HSE gives FeMnPb6TlSi6O21 [R-3] a calculated least direct gap of 2.98 eV. r2SCAN+rVV10 gives BeZnCd2S4 [I-4] a calculated least direct gap of 2.48 eV. r²SCAN gives HfNiNa2O4 [P2/m] a calculated least direct gap of 2.76 eV. HSE gives BaCoS2O8 [R-3] a calculated least direct gap of 5.03 eV and a density of 4.15 g/cm³. HSE predicts that Ba3V2Se8 [I-43d] has a calculated least direct gap of 2.06 eV. HSE gives NbTaLi2O4 [Pmma] a calculated least direct gap of 2.66 eV. HSE gives Pt3CaS4 [Pm-3n] a calculated least direct gap of 0.44 eV. r²SCAN predicts that Al3ZnGeN5 [Cm] has a calculated least direct gap of 2.26 eV. HSE predicts that Tc2Se3S [P-1] has a calculated least direct gap of 1.39 eV. HSE06+D3 gives InP (indium(III) phosphide) a calculated least direct gap of 1.59 eV, a calculated band gap with spin-orbit coupling of 1.56 eV, a density of 4.89 g/cm³ and an energy above competing phases of -197 meV/atom. As measured, it has a band gap of 1.3 eV (sphalerite), a band gap of 1.3 eV (p-type) and a density of 4.78 g/cm³ (single crystal, 298 K). HSE gives PtCdO3 [Cmcm] a calculated least direct gap of 2.94 eV, a density of 10.46 g/cm³ and an energy above competing phases of 78 meV/atom. HSE predicts that Ba3Sr2In2Se6 [R-3m] has a calculated least direct gap of 2.09 eV. HSE gives chalcopyrite copper gallium disulfide [I-42d] a calculated least direct gap of 2.15 eV. In the lab, CuGaS2 (I-42d) shows a band gap of 2.4 eV (chalcopyrite). HSE gives BeMg2P2 [P3m1] a calculated least direct gap of 2.71 eV, a density of 2.24 g/cm³ and an energy above competing phases of 97 meV/atom. HSE predicts that SnGe2N2 [Cmc21] has a calculated least direct gap of 1.86 eV. HSE gives BAsO3 [R3c] a calculated least direct gap of 5.45 eV. r2SCANh predicts that Mo2Si2O7 [C2/m] has a calculated least direct gap of 3.33 eV, a density of 4.68 g/cm³ and an energy above competing phases of 99 meV/atom. HSE predicts that InTl2SbSe4 [R-3m] has a calculated least direct gap of 0.44 eV. HSE gives TaRbS2 [P63/mmc] a calculated least direct gap of 1.56 eV. HSE gives Sn3Ca2O8 [R-3m] a calculated least direct gap of 4.32 eV and a calculated band gap with spin-orbit coupling of 4.17 eV. r2SCAN+U gives GeVB2O6 [R-3] a calculated least direct gap of 2.28 eV. HSE predicts that pyrite-type platinum diphosphide has a calculated least direct gap of 2.12 eV. HSE gives CaDy2Ta2WN6 [Cmcm] (remark: 4f levels left out) a calculated least direct gap of 0.90 eV. HSE predicts that BaTlBi [F-43m] has a calculated least direct gap of 1.07 eV.